PBE run on Ba2Mg17Co4 (I-42m) finished: largest spin moment on one atom = 0.000 μB
PBE+U run on Cr4Mn3SrO12 (Im-3, no. 204) finished: largest spin moment on one atom = 3.960 μB
PBE+U run on CdGdCsSe3 (Cmcm, no. 63) finished: largest spin moment on one atom = 6.870 μB
HSEsol run on CdCoO2 (P-4m2) (remark: not the ground state) finished: largest spin moment on one atom = 2.661 μB
PBE run on InMn2La2 (P4/mbm, no. 127) finished: largest spin moment on one atom = 3.190 μB
PBE+U run on MnMgLiF6 (C2/c, no. 15) finished: largest spin moment on one atom = 3.820 μB
PBE+D3(BJ) run on SnVS4 (P3m1, no. 156), -2.25% biaxial strain in the (0001) plane, other dimensions held finished: largest spin moment on one atom = 1.073 μB, energy relative to the unstrained cell = 11.92 meV/atom, mean in-plane stress, positive in tension = -4.346 GPa
PBE run on NiZrSi (Pnma, no. 62) finished: largest spin moment on one atom = 0.000 μB
PBEsol run on MnTiSr2O6 (P4/mmm, no. 123) (remark: not the ground state) finished: largest spin moment on one atom = 2.592 μB
PBE run on VZrHf2O8 (Pmm2, no. 25), on the lattice of Hf2ZrNbO8 finished: largest spin moment on one atom = 0.918 μB
PBE+U run on spherocobaltite (CoCO3), +1.5% uniaxial strain along [0001] finished: largest spin moment on one atom = 2.768 μB
r2SCAN run on Fe3Lu2YO9 (Cmc2_1, no. 36) finished: largest spin moment on one atom = 4.050 μB
PBE+U run on La3Co5HfO14 (P1) finished: largest spin moment on one atom = 3.010 μB
r2SCAN run on VLaKO4 (Pbcm, no. 57) finished: largest spin moment on one atom = 0.940 μB
PBE run on ZrMnO3 (R-3, no. 148), on the lattice of MnTiO3 finished: largest spin moment on one atom = 4.278 μB
r2SCAN run on H2FeO2, sheet, +1% biaxial strain in its plane finished: largest spin moment on one atom = 3.679 μB
r2SCAN run on Rb3KMn2F12 (P-4m2) finished: largest spin moment on one atom = 2.820 μB
PBEsol run on spinel Cr2CdS4 (Fd-3m, no. 227), spins alternating (001) planes finished: largest spin moment on one atom = 2.552 μB, energy relative to the ferromagnetic start = 43.59 meV per Cr atom; vs expt.: Cr2CdS4 (normal cubic spinel, Fd-3m): ordered moment = 3 μB (single crystal, for Cr, 2 K, SQUID magnetometry)
PBEsol run on MnPb4S2Te3 (C2/m, no. 12), +2% biaxial strain in the (001) plane finished: largest spin moment on one atom = 4.215 μB, energy relative to the unstrained cell = 5.530 meV/atom, mean in-plane stress, positive in tension = 1.589 GPa
BLYP run on CrNaCs2F6 (Fm-3m, no. 225) finished: largest spin moment on one atom = 2.748 μB
PBE run on Y11Fe4In9 (Cmmm) finished: largest spin moment on one atom = 1.830 μB
r2SCAN run on VTl2O3 (Pnma, no. 62) finished: largest spin moment on one atom = 1.020 μB
PBE+U run on TiSnMn2O6 (R3, no. 146) finished: largest spin moment on one atom = 4.555 μB
PBE+U run on V4SrO8 (C2/m, no. 12) finished: largest spin moment on one atom = 1.860 μB
r2SCAN run on FeMn2Rb5O6 (I-42d, no. 122) finished: largest spin moment on one atom = 4.230 μB
PBE+U run on rhombohedral FeBiO3 (R3c, no. 161) finished: largest spin moment on one atom = 4.220 μB; vs expt.: ordered moment = 3.7 μB (perovskite, for Fe, neutron diffraction)
r2SCAN run on Mn3CaSi4O12 (Im-3, no. 204) finished: largest spin moment on one atom = 4.560 μB
r2SCAN run on Fe2IrPd (P4/mmm), +1.6% biaxial strain in the (001) plane finished: largest spin moment on one atom = 3.293 μB
PBE+U run on CoGeCrO4 (Pnma) finished: largest spin moment on one atom = 3.720 μB
HSE06 run on Cu3Ca2O4Cl2 (I4/mmm, no. 139) finished: largest spin moment on one atom = 0.752 μB
PBE run on SnTi2MnO6 (R3, no. 146), +2% biaxial strain in the (0001) plane finished: largest spin moment on one atom = 4.408 μB
PBE run on NiLi6Cl8 (Fm-3m, no. 225) finished: largest spin moment on one atom = 1.473 μB